monoclinic Ga₆AlN₇ (gallium aluminum nitride) (space group C2/m) by SevenNet-l3i5 (machine-learned potential) => shear modulus (Hill average) 97.87 GPa, Young's modulus (Hill average) 255.2 GPa, Poisson's ratio (Hill average) 0.304, longitudinal speed of sound in a polycrystal 7.179 km/s, transverse speed of sound in a polycrystal 3.813 km/s, elastic Debye temperature 597.4 K
orthorhombic FeCoPdNi intermetallic (space group Pmmm), shear strain of +3.6% between the [001] and [100] directions by PBE => density of states within about 0.2 eV of the Fermi level 0.673 states/eV per atom, spin polarisation near the Fermi level -58.48 %, largest spin moment on one atom 2.895 μB, energy relative to the unstrained cell 6.181 meV/atom, shear stress 4.286 GPa
orthorhombic PtNiGe (platinum nickel germanide) (space group Amm2) by PBE => volume 14.1 Å³ per atom
orthorhombic Ga₃NPAs (space group Imm2) by PBEsol => volume 17.6 Å³ per atom
hexagonal TiHI (space group P6₃/mmc) by r²SCAN => net magnetic moment 0.67 μB per atom
monoclinic Zn₃STe₂ (space group Cm), -1.5% (010) biaxial strain by Stillinger-Weber (force field) => volume 25.1 Å³ per atom
trigonal AgCdVF₆ (silver cadmium vanadium fluoride) (space group P3̄1c) by PBE+U => lattice constant a 5.728 Å, lattice constant c 9.352 Å
orthorhombic Te₂V₂O₉ (space group Fdd2) by PBEsol => mean electron effective mass 8.60 electron masses
monoclinic LaY₃Pt₄Bi₄ intermetallic (space group Cm), -1.2% (001) biaxial strain by PBEsol => longest distance from La to its first shell of neighbours 2.970 Å, strain normal to the (001) plane 1.074 %
hexagonal ZnGeN₂ (space group P6̄m2) by r2SCAN+D3(BJ) => volume 12.6 Å³ per atom [observed: ZnGeN2 (Pna21): volume 11.40 Å³/atom (diffraction)]
Pt₂ZrTiS₈ (platinum zirconium titanium sulfide), freestanding sheet by HSEsol => calculated smallest direct gap 1.367 eV
cubic ZrSn₃C₄ (zirconium tin carbide) (space group P4̄3m), +1.5% uniaxial strain parallel to [001] by PBEsol => mean electron effective mass 0.39 electron masses
orthorhombic GeBi₂Se₂Te₂ (space group Imm2) by PBE (remark: doubtful: the gap is so narrow that the bands may be crossed or inverted) => calculated band gap 0.07 eV
orthorhombic Cd₂SeTe (space group Pmn2₁) by PBEsol+D3 => mean electron effective mass 0.06 electron masses
orthorhombic Sr₂Mn₂O₅ (strontium manganese oxide) (space group Pbam), +0.75% (010) biaxial strain by r²SCAN (remark: not the ground state) => longest distance from O to its first shell of neighbours 2.028 Å, strain normal to the (010) plane -0.671 %
Zr4H5 (space group P-42m) by PBE => density 5.787 g/cm³, mean distance to the nearest neighbour 2.053 Å, lattice constant a 4.613 Å, lattice constant c 4.988 Å, mean distance from the Zr site to its 5 nearest neighbours 2.061 Å
rhombohedral ScInN₂ (scandium indium nitride) (space group R3̄m), -2% (0001) biaxial strain by LAK => energy relative to the unstrained cell 15.23 meV/atom, mean in-plane stress, positive in tension -9.639 GPa
orthorhombic WSiO₄ (space group Pnc2) by AM05 => volume 9.3 Å³ per atom
Sr2HfRuO6 (space group I4/m), +2.4% uniaxial strain along [110], other dimensions held by PBE => mean distance to the nearest neighbour 2.151 Å, shortest distance from O to its first shell of neighbours 1.997 Å, longest distance from O to its first shell of neighbours 2.107 Å
C16 Zr₂Fe, shear strain of +3.38% between the [001] and [110] directions by r²SCAN => calculated band gap 0.00 eV [observed: unstrained Zr2Fe (C16, I4/mcm): band gap 0 eV (a metal, no gap)]
cubic Ti₃Ag intermetallic (space group Pm3̄m), +1% (001) biaxial strain by PBE => calculated band gap 0.00 eV
SnZrSi2O8 (space group I-4m2) by PBEsol => density 5.028 g/cm³, mean distance to the nearest neighbour 1.716 Å, lattice constant a 6.573 Å, lattice constant c 6.024 Å, mean distance from the Zr site to its 4 nearest neighbours 2.111 Å
TaNb3S4Se4 (space group P3m1) by r²SCAN (remark: doubtful) => density of states within about 0.4 eV of the Fermi level 0.662 states/eV per atom
Ta2NbSi6 (space group C222), at 5 GPa by PBE => lattice constant a 4.761 Å, lattice constant b 8.250 Å, lattice constant c 6.553 Å, density 8.042 g/cm³, mean distance to the nearest neighbour 2.563 Å, shortest distance from Ta to its first shell of neighbours 2.598 Å
ZrTaVSi6 (space group P2), +1.5% uniaxial strain along [010] by r²SCAN => volume 14.7 Å³ per atom
orthorhombic Al₃P₂As (space group Imm2) by GFN1-xTB (tight binding) (remark: without LO-TO splitting) => highest zone-center phonon frequency 402 cm⁻¹
orthorhombic WMoGeSi₃ (space group Amm2) by r²SCAN => volume 13.8 Å³ per atom
cubic NaO₃Cl by PBE0@PBE => calculated band gap 8.28 eV
trigonal ZrCrN₂ (zirconium chromium nitride) (space group P3̄m1) by MACE-MPA-0 (machine-learned potential) (remark: not the ground state; without LO-TO splitting) => highest zone-center phonon frequency 477 cm⁻¹
calcite-type FeCO₃, +0.8% (0001) biaxial strain by LDA => density of states within about 0.2 eV of the Fermi level 1.022 states/eV per atom, spin polarisation near the Fermi level -100 %, largest spin moment on one atom 3.561 μB [observed: unstrained FeCO3 (calcite type, R-3c): ordered moment 5 μB (for Fe, neutron diffraction)]
rhombohedral Li₇NbO₆ (lithium niobium oxide) (space group R3), (0001) in-plane biaxial strain of +2%, no out-of-plane cell relaxation by r²SCAN (remark: doubtful) => mean electron effective mass 2.83 electron masses
Co2FeAl (space group Fm-3m), +1.5% uniaxial strain along [001] by CHGNet 0.3.0 (machine-learned potential) => volume 11.6 Å³ per atom